## tetragonal Na2ScGaS4 in I-4
PBEsol results
static dielectric constant: 8.5

## hexagonal MgSn5 in P-62m
SevenNet-0 (machine-learned potential) results
formation energy: -0.01 eV per atom

## monoclinic HfNb2MoC4 in P2/m
r2SCAN results
volume: 11.3 Å³ per atom

## rhombohedral P in R-3m, under 2 GPa
PET-OMat-S+D3(BJ) (machine-learned potential) results
volume: 19.9 Å³ per atom
experiment: P (Cmce) at ambient pressure: volume 19.03 Å³/atom (293 K, diffraction)

## trigonal BaTiNb2O8 in P-3m1, uniaxial strain ε = -1.5% along [11-20]
PET-OMat-S+D3(BJ) (machine-learned potential) results
volume: 17.2 Å³ per atom

## K2BaSrSb2 in P-4m2
r2SCAN results
remark: without LO-TO splitting
highest zone-center phonon frequency: 139 cm⁻¹

## tetragonal Zr3PdZn2 in P4mm
MACE-MPA-0 (machine-learned potential) results
shear modulus (Hill average): 30.72 GPa
Young's modulus (Hill average): 83.87 GPa
elastic constant C11: 132.9 GPa
elastic constant C12: 93.74 GPa
elastic constant C13: 97.35 GPa
elastic constant C33: 103.6 GPa

## rhombohedral NaGaIn2Cl6 in R-3
HSE06 results
remark: doubtful
hole mass (harmonic mean over directions): 1.301 m_e

## Sc3Ru2Cu in P4/mmm
PBEsol results
resistivity times mean free path, ρλ (in the basal plane): 12.29 10⁻¹⁶ Ω m²
resistivity times mean free path, ρλ (along c): 10.25 10⁻¹⁶ Ω m²
Poisson's ratio (Hill average): 0.310
longitudinal speed of sound in a polycrystal: 5.478 km/s
transverse speed of sound in a polycrystal: 2.873 km/s
elastic Debye temperature: 378.8 K

## rhombohedral Na2CaPbCl6 in R3
PBEsol results
formation energy: -1.83 eV per atom

## HfSe2Br2 in C2/m
HSE06+D3(BJ) results
computed band gap: 1.82 eV

## orthorhombic ordered Sc0.625Ga0.375N in Pmmm
PET-OMAD-S (machine-learned potential) results
formation energy: -1.32 eV per atom